Calculated properties

formula  symmetry  system  observed  method  remark  result
Sc2NiPd  P4/mmm  3 + 3 superlattice  -  DFT (PBEsol)  -  cell volume per atom 16.4 Å³ per atom
CuNiAlB2  Cmmm  2 + 2 superlattice  -  DFT (PBEsol)  -  electronic density of states near the Fermi level (within about 0.4 eV) 0.352 states/eV per atom
FePdNi4  P-3m1  1 + 1 superlattice  -  MACE-MPA-0 (machine-learned potential)  -  cell volume per atom 12.1 Å³ per atom
SrCuP  P-6m2  -  -  TPSS  -  electronic density of states near the Fermi level (within about 0.4 eV) 0.257 states/eV per atom
GeScBiS2Te2  Pmm2  2 + 2 superlattice  -  DFT (PBEsol)  -  cell volume per atom 27.7 Å³ per atom
Sc6Ru4FeCo  P4/mmm  1 + 1 superlattice  -  WC  doubtful  electronic density of states near the Fermi level (within about 0.4 eV) 0.861 states/eV per atom
Zr2Cu2SiGeP2  P-4m2  1 + 1 superlattice  -  PET-OMAD-S (machine-learned potential)  -  Θ_D (elastic) 479.8 K
Sc2HfIn  P4/mmm  -  -  RPA@r2SCAN  -  formation energy per atom -0.24 eV atom⁻¹
TaCoNiAl  R-3m  2 + 2 superlattice  -  DFT (PBEsol)  -  cell volume per atom 12.8 Å³ per atom
cubic perovskite YAlO3  Pm-3m  -  -  DFT (r2SCAN)  -  average electron effective mass 0.47 m₀
FrKAgAuTe2  P3m1  1 + 1 superlattice  -  DFT (PBEsol)  -  formation energy per atom -0.60 eV atom⁻¹
Ni2AlSi2  P-3m1  -  -  DFT (r2SCAN)  -  formation energy per atom -0.42 eV atom⁻¹
SrSbO2Br  P2_1/m  -  -  MACE-MPA-0 (machine-learned potential)  -  cell volume per atom 22.9 Å³ per atom
AuAlZn  P4/nmm  1 + 1 superlattice  -  HSEsol  -  electronic density of states near the Fermi level (within about 0.4 eV) 0.296 states/eV per atom
CaRhSi  P4/nmm  -  -  rVV10  doubtful: it includes the strain energy of another functional's geometry  formation energy per atom -0.77 eV atom⁻¹
Ti3In  Pmmn  -  -  MACE-MPA-0 (machine-learned potential)  -  formation energy per atom -0.14 eV atom⁻¹
InTe  P6_3/mmc  -  InTe (I4/mcm): formation enthalpy -71.2 kJ/mol (298.15 K, direct synthesis in a calorimetric bomb)  optPBE-vdW  -  formation energy per atom -0.30 eV atom⁻¹
Sc2GaS  P6_3/mmc  -  -  DFT (r2SCAN)  -  cell volume per atom 19.4 Å³ per atom
ZrTl3Cd3  R3m  2 + 2 superlattice  -  DFT (PBEsol)  -  formation energy per atom -0.01 eV atom⁻¹
MoAs  P-6m2  -  -  hybrid DFT (HSE06)  -  electronic density of states near the Fermi level (within about 0.4 eV) 0.344 states/eV per atom
Co3Pt  I4/mmm  -  -  PBEsol+DMFT  -  maximum long-time d-shell magnetic moment in the paramagnetic phase 0.876 μ_B; maximum instantaneous local moment of a d shell 1.668 μ_B; quasiparticle mass enhancement 1/Z 2.340
delafossite CuCoO2  R-3m  -  volume 10.05 Å³/atom (diffraction)  vdW-DF3-opt2  -  cell volume per atom 9.8 Å³ per atom
SmBiO2Br2  P4mm  1 + 1 superlattice  -  HSEsol  -  largest single-site spin moment (m_max) 4.921 μ_B
Pb3SnO  Pm-3m  -  -  hybrid DFT (HSE06)  -  theoretical VBM–CBM gap 0.00 eV
Mg2NiAl  P63/mmc  -  -  EAM (force field)  -  G_VRH 16.08 GPa; VRH-averaged elastic modulus E 44.68 GPa; second-order elastic constant C11 92.70 GPa; second-order elastic constant C12 75.20 GPa; second-order elastic constant C13 50.21 GPa; second-order elastic constant C33 80.02 GPa
Hg3ZnSeSTe2  P3m1  1 + 1 superlattice  -  DFT (r2SCAN)  -  formation energy per atom -0.28 eV atom⁻¹
Mg3ZnSe2S2  Cmm2  1 + 1 superlattice  -  DFT (r2SCAN)  -  strong optical absorption onset E_onset at 10 μm⁻¹ 4.154 eV; reflectance at 589 nm 14.92 %; refractive index at a wavelength of 589 nm 2.259; imaginary part of the refractive index at 589 nm 0.000; refractive index at a wavelength of 193 nm 2.555; imaginary part of the refractive index at 193 nm 1.547
PbSnTeSe  Cm  -  -  rev-vdW-DF2  -  cell volume per atom 30.8 Å³ per atom
V10PtRh  Pmma  2 + 2 superlattice  -  hybrid DFT (HSE06)  -  formation energy per atom -0.35 eV atom⁻¹
Pb3SnSe4  Pmm2  -  -  PBE0  -  theoretical VBM–CBM gap 1.12 eV
Heusler MnFe2Si  -  -  -  rMS-RPBEl  -  electronic density of states near the Fermi level (within about 0.4 eV) 0.724 states/eV per atom; largest single-site spin moment (m_max) 2.600 μ_B
Ba2OTe  P4/nmm  -  volume 31.49 Å³/atom (200 K, diffraction)  GAM  -  cell volume per atom 34.3 Å³ per atom